formula & symmetry & system & functional & remark & result & experiment \\
\hline
Ga4Al3As6Sb & I-4m2 & - & PBE+D3 & - & volume 24.3 Å3/atom & - \\
Mn₃WP₂As₂ & Pm & biaxially strained by +3.6% in the (001) plane & DFT (r2SCAN) & - & D(E) averaged from about 0.2 eV below to about 0.2 eV above E_F 0.434 states/eV per atom; spin polarization near E_F 8.68 %; largest single-site spin moment (m_max) 2.727 Bohr magnetons & - \\
HfVNi2 & P4/mmm & - & DFT (PBEsol) & - & volume 13.6 Å3/atom & - \\
NiAs-type NiTe & P6₃/mmc & biaxially strained by -1% in the (0001) plane & SevenNet-l3i5 (machine-learned potential) & - & volume 18.3 Å3/atom & unstrained NiTe (P63/mmc): volume 18.15 Å³/atom (diffraction) \\
CaFeSi₂O₆ hedenbergite & - & -0.75% axial strain in the [001] direction & DFT (r2SCAN) & - & lattice parameter a 9.871 angstrom; lattice parameter b 9.007 angstrom; c-axis length 5.164 angstrom; mass per unit volume 3.692 g cm⁻³; avg. NN distance r_NN 1.734 angstrom; shortest Si–X distance (X in the first shell) 1.592 angstrom & CaFeSi2O6 (C2/c): a = 9.851, b = 9.021, c = 5.252 Å (powder XRD, on the paper's own axes); unstrained CaFeSi2O6 (hedenbergite (monoclinic pyroxene), C2/c): density 3.55 g/cm³ \\
GeSnO₃ & Amm2 & - & DFT (PBE) & - & m_e* 0.36 m₀ & - \\
TiVSi4 & Amm2 & - & DFT (PBE) & - & enthalpy of formation -0.42 eV/atom & - \\
In4GaP2As3 & Imm2 & +1% biaxial strain in the (100) plane & DFT (PBE) & - & lattice parameter a 4.223 angstrom; lattice parameter b 4.292 angstrom; c-axis length 30.37 angstrom; mass per unit volume 4.921 g cm⁻³; avg. NN distance r_NN 2.593 angstrom; shortest In–X distance (X in the first shell) 2.594 angstrom & - \\
Na₂In₃Sn₂Pb & Pmmm & - & DFT (PBE) & - & enthalpy of formation -0.10 eV/atom & - \\
Cd₃PbS₄ & Cmmm & - & PET-OMat-S (machine-learned potential) & - & volume 22.4 Å3/atom & - \\
HfTa₂ & Fd-3m & - & DFT (r2SCAN) & - & D(E) averaged from about 0.2 eV below to about 0.2 eV above E_F 2.208 states/eV per atom & - \\
ordered Hf₀.₅Zr₀.₅O₂ & Pc & biaxially strained by +1.6% in the (001) plane & PET-OMAD-S (machine-learned potential) & - & strain energy per atom 7.320 meV/atom; mean biaxial stress (tension positive) 6.735 GPa & - \\
Fe₅CoSe₆ & P-3m1 & +1.5% axial strain in the [11-20] direction & DFT (PBE) & - & magnetization M 1.07 Bohr magnetons per atom & - \\
FePt₂Ni & P4/mmm & - & DFT (PBE) & - & enthalpy of formation -0.22 eV/atom & - \\
cubic RuTe₂ & - & biaxially strained by +3% in the (001) plane & DFT (r2SCAN) & - & computed lowest direct band-gap energy E_dir 0.527 eV & - \\
VSi & Cmmm & - & LAK & doubtful: it includes the strain energy of another functional's geometry & enthalpy of formation -0.26 eV/atom & - \\
HfWC2 & R-3m & -2% uniaxial strain along [1-100] & MACE-MPA-0 (machine-learned potential) & - & volume 11.1 Å3/atom & - \\
Ca₂LaCP & P4mm & P = 6 GPa & TPSS & - & D(E) averaged from about 0.2 eV below to about 0.2 eV above E_F 0.303 states/eV per atom & - \\
ordered Cd₀.₅Hg₀.₅Te & Pmc2₁ & +1.2% axial strain in the [100] direction & PET-OMAD-S (machine-learned potential) & - & volume 34.5 Å3/atom & - \\
PbSrSb₄O₁₂ & P-31m & - & SevenNet-l3i5 (machine-learned potential) & - & enthalpy of formation -1.68 eV/atom & - \\
Co₆InO₈ & I4/mmm & - & PBE+U & - & lattice parameter a 6.657 angstrom; c-axis length 9.314 angstrom & - \\
AgIn2 & I4/mcm & - & DFT (PBE) & - & volume 25.0 Å3/atom & volume 22.17 Å³/atom (diffraction) \\
PbSi₂N₄ & I-42d & - & DFT (PBE) & - & lowest zone-center optical phonon frequency (negative if imaginary) 106.7 cm-1 & - \\
Cd₂SnGeAs₄ & Aem2 & - & PET-OMat-S (machine-learned potential) & - & transverse elastic wave velocity in the polycrystal 2.037 km s⁻¹; Debye characteristic temperature from elastic data 222.4 K & - \\
MnFe₃ & P4/mmm & - & DFT-LDA & - & enthalpy of formation 0.05 eV/atom & - \\
CaSnSe₂Te & - & atomically thin sheet & hybrid DFT (HSE06) & - & computed bandgap energy 0.00 eV & - \\
SnSrTi₂O₆ & Amm2 & - & DFT (PBEsol) & - & enthalpy of formation -2.79 eV/atom & - \\
MgCdZn₄O₆ & P3m1 & +1% axial strain in the [1-100] direction & DFT (PBEsol) & - & computed bandgap energy 0.29 eV & - \\
Cd2ZnTe3 & P63mc & - & HSE06@PBE & - & computed bandgap energy 1.29 eV & - \\
InBNSb & Cm & - & DFT (PBE) & - & D(E) averaged from about 0.2 eV below to about 0.2 eV above E_F 0.432 states/eV per atom; Fermi-surface average of v_F 5.494 10⁵ m/s & - \\
Cu₂CdSiSe₄ & I-4 & - & PET-MAD-S 1.6 (machine-learned potential) & without LO-TO splitting & highest Γ-point phonon frequency 371 cm-1 & - \\
SbNbC₂ & P6₃mc & P = 1 GPa & r²SCAN+D3(BJ) & - & orientationally averaged effective hole mass (harmonic average) 0.482 m₀ & - \\